First-principles data

[GW (G0W0@PBE)] zinc-blende gallium(III) phosphide [No. 216], -3% equibiaxial strain in (001), other strain components zero: calculated band gap Eg = 2.00 eV; vs lab value: unstrained GaP (sphalerite, F-43m): band gap = 2.24 eV (298 K)
[rSCAN] Ti3Mo3CN5 [P3m1]: calculated band gap Eg = 0.00 eV
[HSE06@PBE] ordered MoSe0.25Te1.75 [No. 156]: calculated band gap Eg = 0.89 eV
[LDA] NbW2CN2 [No. 5], sheared by +2.25% between the [100] and [010] axes: calculated band gap Eg = 0.00 eV
[HSEsol] strontium titanium oxide [No. 38], +1% (010) biaxial strain: calculated band gap Eg = 3.44 eV; vs lab value: unstrained SrTiO3 (Pm-3m): band gap = 3.2 eV (bulk)
[r2SCANh] titania [No. 227]: calculated band gap Eg = 4.66 eV; vs lab value: TiO2 (anatase, I41/amd): band gap = 3.15 eV
[PBE] RuCo [No. 8]: calculated band gap Eg = 0.00 eV
[HSE06@PBE] Ca2BiTaO6 [I4/m], at 10 GPa: calculated band gap Eg = 3.55 eV
[PBE] ordered Sc0.25Al0.75N [No. 215]: calculated band gap Eg = 3.25 eV
[HSE06] BaSrHf2O6 [P4/mmm], +1% uniaxial strain along [010]: calculated band gap Eg = 5.15 eV
[HSE06] ZrTiO4 [Pmma], -4.5% biaxial strain in the (001) plane, other dimensions held: calculated band gap Eg = 3.89 eV; vs lab value: unstrained ZrTiO4 (alloy, Pbcn): band gap = 3.65 eV (diffuse reflectance at room temperature)
[LDA] WMoS2Se2 [No. 187], ε_[1-100] = +0.75%, uniaxial: calculated band gap Eg = 0.78 eV; vs lab value: WMoS2Se2 (alloy, P63/mmc): optical gap = 1.74 eV (nanostructure, UV-Vis absorbance)
[LDA] Sr2TiSnO6 [No. 87], P = 4 GPa: calculated band gap Eg = 3.19 eV
[PBEsol0] rhombohedral barium titanium oxide: calculated band gap Eg = 4.71 eV; vs lab value: BaTiO3 (perovskite): band gap = 3.4 eV (thermal gap (electron-hole ionisation enthalpy), extrapolated to 0 K)
[PBE] Zr3Fe6Sn2C [P-3m1], on the lattice of Ti3Fe6Sn2C: calculated band gap Eg = 0.00 eV
[LDA (VWN)+SOC] 1T-hafnium(IV) selenide, +1% (0001) biaxial strain (remark: doubtful: the gap is so narrow that the bands may be crossed or inverted): calculated band gap Eg = 0.02 eV; vs lab value: unstrained HfSe2 (CdI2 type, P-3m1): band gap = 1.13 eV (indirect, optical absorption)